Computed values

r2SCAN predicts that a neutral P-on-In antisite defect (P_In) in InGaPSb (#156) (biaxially strained by -2.4% in the (0001) plane (ordered-cell indices), supercell of 36 atoms, chemical potentials of the pure elements) (remark: doubtful: it includes the strain energy of another functional's geometry) has a formation enthalpy of 2.5 eV.

PBE+D3(BJ) gives Hf2VS6 (#12) a lattice constant a of 12.91 Å, a unit-cell edge length b of 3.489 Å, a unit cell dimension c of 8.269 Å, a calculated density of 5.546 g/cm^3, a mean distance to the closest neighbouring atom of 2.454 Å and a β (conventional cell) of 105.2 degrees.

r2SCAN predicts that ordered Sn0.125Si0.875 (#156) has an electronic density of states near the Fermi level (within about 0.4 eV) of 0.066 states/eV per atom.

r2SCAN gives a (010) slab of TiHf2NbC4 (#12) (6.4 Å slab) a workfunction of 3.4 eV.

PBE predicts that BaPbZrSnO6 (F-43m) (remark: doubtful) has an electron band mass of 0.38 m_e.

When MoO3 (orthorhombic alpha-MoO3, Pnma) is measured, the smallest direct gap is 3.2 eV (nanostructure, diffuse reflectance spectroscopy). HSEsol predicts that a 2D sheet of MoO3-II (#11) (N = 2 layers) has a calculated lowest direct band-gap energy E_dir of 4.124 eV.

PET-OMat-S (machine-learned potential) predicts that a (100) slab of ordered Mg0.2Zn0.8S (#44) (5.7 Å slab) has a surface energy of 0.5 J m-2.

PBEsol predicts that a neutral Li interstitial (Li_i) in Cs2SiAs2 (#72) (relative to the pure elements, supercell of 30 atoms) has a formation enthalpy of 0.8 eV.

LDA gives Ta2Se5 (#12) an electronic density of states near the Fermi level (within about 0.4 eV) of 0.435 states/eV per atom.

r2SCAN gives a neutral Sb-on-Bi antisite defect (Sb_Bi) (site 1 of 3) in a sheet of Bi3SbTe6 (relative to the pure elements, supercell of 20 atoms) (remark: doubtful: it includes the strain energy of another functional's geometry) a formation enthalpy of 0.4 eV.

PBEsol gives a neutral Al-on-In antisite (site 1 of 2) in In2GaAlN4 (I-4) (32-atom cell, from the pure elements) a formation enthalpy of -2.5 eV.

PBE+U predicts that a 2D sheet of NiPO3 (#12) (N = 2 layers) (remark: not the ground state) has a VBM depth below vacuum of 7.3 eV.

rev-vdW-DF2 predicts that a 2D sheet of ordered Sn0.75Ge0.25S2 (#10) (N = 2 layers) has a CBM depth below vacuum of 5.6 eV.

PBEsol gives the neutral Ti vacancy (V_Ti) in Ti2MoAl (#225) (32-atom host supercell) an avg. 1NN radial relaxation around the defect (+ outward, − inward) of -0.084 Å and a maximum host-atom displacement of 0.141 Å.

r2SCAN gives a (100) slab of IrNiGe2 (#31) (3.6 Å slab) a workfunction of 4.8 eV.

PBE gives a (11-20) slab of ordered Si0.5Ge0.5 (#164) (H-terminated 11.9 Å slab) a calculated lowest direct band-gap energy E_dir of 1.033 eV.

PBEsol predicts that a (110) slab of WMoGeSi3 (#99) (9.1 Å slab) has an electronic density of states near the Fermi level (within about 0.2 eV) of 0.491 states/eV per atom.

PBE+D3(BJ) predicts that a (110) slab of NaCl-type BaS (13.7 Å slab) (remark: doubtful: it includes the strain energy of another functional's geometry) has a surface energy of 0.9 J m-2.

PBE gives InGa2Al5N8 (#111) a lattice constant a of 4.521 Å and a unit cell dimension c of 9.012 Å.

LDA gives a (010) slab of CoNiSi2 (#26) (11.6 Å slab) (remark: doubtful: it includes the strain energy of another functional's geometry) a surface energy of 3.4 J m-2.

Experiment gives Si (Fd-3m) a volume of 20.02 Å³/atom (300 K, diffraction). MS2 predicts that diamond cubic Si has an atomic volume of 20 Å³/atom.

LDA predicts that a (11-20) slab of ordered Ge0.75Si0.25 (#160) (H-terminated 9.9 Å slab) has a calculated lowest direct band-gap energy E_dir of 0.940 eV.

LDA gives a (010) slab of YSc2N3 (#71) (4.6 Å slab) a calculated Eg of 0.4 eV.

In experiments on Te (P3121), the ionisation energy is 4.9 eV (photoemission threshold). LDA predicts that a (0001) slab of trigonal Te (#152) (6.0 Å slab) has a VBM depth below vacuum of 5.5 eV.